First-principles data

formula, space group, system, theory, remark, result, measured
BeCd2HgSe4, Pmm2, -, PBEsol+U, doubtful, hole mass (harmonic mean over directions) 0.152 m_e, -
Ag2ScGaSSe3, #1, -, PBEsol, -, hole mass (harmonic mean over directions) 0.833 m_e; shear modulus (Hill average) 11.39 GPa; Young's modulus (Hill average) 32.01 GPa; highest zone-centre vibration of the computed cell 350.1 cm⁻¹; energy of mixing from Ag2Ga2SSe3 and Ag2Sc2SSe3 in the C2 structure 6.845 meV/atom; Poisson's ratio (Hill average) 0.405, -
CsRb5C2O6F2, Pm, -, HSE06, doubtful, hole mass (harmonic mean over directions) 5.471 m_e, -
Cs2HgGeCl6, #225, -, PBEsol, -, hole mass (harmonic mean over directions) 0.467 m_e; shear modulus (Hill average) 12.25 GPa; Young's modulus (Hill average) 32.70 GPa; elastic constant C11 52.72 GPa; elastic constant C12 23.00 GPa, -
LuScO4, Cm, -, PBEsol, -, hole mass (harmonic mean over directions) 1.951 m_e, -
Rb4Sn3GeSb2Bi2, #8, -, HISS, -, hole mass (harmonic mean over directions) 0.275 m_e; energy of mixing from Rb2Sn2SbBi and Rb2Ge2SbBi in the P3m1 structure 9.660 meV/atom, -
RbCa2O6At, #148, -, EV93, doubtful, hole mass (harmonic mean over directions) 4.753 m_e, -
LiBeP, #129, -0.75% uniaxial deformation along [001], mBJ, -, hole mass (harmonic mean over directions) 0.407 m_e, -
Zr3Pt3GeSi2, #44, -, PBEsol, -, hole mass (harmonic mean over directions) 0.457 m_e; shear modulus (Hill average) 66.85 GPa; Young's modulus (Hill average) 176.7 GPa; highest zone-centre vibration of the computed cell 316.1 cm⁻¹; Poisson's ratio (Hill average) 0.321; longitudinal speed of sound in a polycrystal 5.123 km/s, -
strontium yttrium oxide, #227, -, PBEsol, -, hole mass (harmonic mean over directions) 1.478 m_e; shear modulus (Hill average) 41.10 GPa; Young's modulus (Hill average) 110.3 GPa; elastic constant C11 150.6 GPa; elastic constant C12 99.56 GPa; elastic constant C44 56.54 GPa, "SrY2O4 (Pnma): shear modulus = 64 GPa (polycrystal, 99% dense, ultrasonic pulse-echo), Young's modulus = 162 GPa (polycrystal, 99% dense, ultrasonic pulse-echo)"
ScSn2NbO6, #38, -, PBEsol, -, hole mass (harmonic mean over directions) 0.541 m_e; shear modulus (Hill average) 38.67 GPa; Young's modulus (Hill average) 102.8 GPa; Poisson's ratio (Hill average) 0.330; longitudinal speed of sound in a polycrystal 5.165 km/s, -
Sr3As2P, #189, -, TM, doubtful: the gap is so narrow that the bands may be inverted, hole mass (harmonic mean over directions) 0.569 m_e, -
Sr3CaO8, P2, -, PBEsol, doubtful, hole mass (harmonic mean over directions) 1.631 m_e, -
AgAlGeSe2S2, #5, -, PBEsol, doubtful, hole mass (harmonic mean over directions) 1.245 m_e, -
Cd4ZnSe5, #119, -, PBEsol, -, hole mass (harmonic mean over directions) 0.150 m_e; shear modulus (Hill average) 17.23 GPa; Young's modulus (Hill average) 46.75 GPa; elastic constant C11 81.90 GPa; elastic constant C12 32.28 GPa, -
InGa2Al2Sb5, I-4m2, -, r²SCAN, -, hole mass (harmonic mean over directions) 0.116 m_e, -
Cd4HgS4Te, #44, -, r²SCAN, doubtful, hole mass (harmonic mean over directions) 0.278 m_e, -
Sc3AsS2Se4, Cm, -, LDA, doubtful, hole mass (harmonic mean over directions) 0.694 m_e, -
GaAl4As5, #8, -, LDA, -, hole mass (harmonic mean over directions) 0.209 m_e, -
BaZrN2O8, #164, -, mBJ, doubtful, hole mass (harmonic mean over directions) 3.140 m_e, -
SbSeS, #8, -, r²SCAN+D3(BJ), -, hole mass (harmonic mean over directions) 0.534 m_e; highest zone-centre vibration of the computed cell 374.6 cm⁻¹, -
BiScS3, P21/m, -, PBEsol, -, hole mass (harmonic mean over directions) 0.531 m_e; shear modulus (Hill average) 17.27 GPa; Young's modulus (Hill average) 44.35 GPa; Poisson's ratio (Hill average) 0.284; longitudinal speed of sound in a polycrystal 3.489 km/s, -
SrLa2Se2F4, #139, -, r²SCAN+D3(BJ), -, hole mass (harmonic mean over directions) 0.563 m_e, -
ScBi3Se6, #160, -, LDA, -, hole mass (harmonic mean over directions) 0.600 m_e, -
zinc silicon nitride, #166, +1.6% uniaxial deformation along [0001], PBEsol, -, "hole mass (harmonic mean over directions) 0.664 m_e; energy relative to the unstrained cell 3.065 meV/atom; uniaxial stress, positive in tension 7.335 GPa", -
Mg3BeP2N6, P1, -, PBEsol, -, hole mass (harmonic mean over directions) 1.255 m_e; shear modulus (Hill average) 97.14 GPa; Young's modulus (Hill average) 245.2 GPa; highest zone-centre vibration of the computed cell 1051 cm⁻¹; energy of mixing from Mg2PN3 and Be2PN3 in the Cmc21 structure 38.54 meV/atom; Poisson's ratio (Hill average) 0.262, -
Mg2HgZn2Se5, #119, -, MN15-L, -, hole mass (harmonic mean over directions) 0.478 m_e, -
VCoSi, #216, -, PBEsol, -, hole mass (harmonic mean over directions) 0.685 m_e; shear modulus (Hill average) 112.3 GPa; Young's modulus (Hill average) 285.7 GPa; elastic constant C11 347.0 GPa; elastic constant C12 139.0 GPa, -
CsLiCd3O4, #8, -, r²SCAN, -, hole mass (harmonic mean over directions) 0.956 m_e, -
SrAs2Se2S2, #1, -, MS-PBEl, doubtful, hole mass (harmonic mean over directions) 1.563 m_e, -
BeZnSi2P4, #82, -, mBJ, -, hole mass (harmonic mean over directions) 0.365 m_e, -
Li2MgGeSe3S, P1, -, PBEsol, -, hole mass (harmonic mean over directions) 0.574 m_e; shear modulus (Hill average) 13.47 GPa; Young's modulus (Hill average) 35.91 GPa; highest zone-centre vibration of the computed cell 390.4 cm⁻¹; energy of mixing from Li2MgGeS4 and Li2MgGeSe4 in the I-4 structure 1.764 meV/atom; Poisson's ratio (Hill average) 0.333, -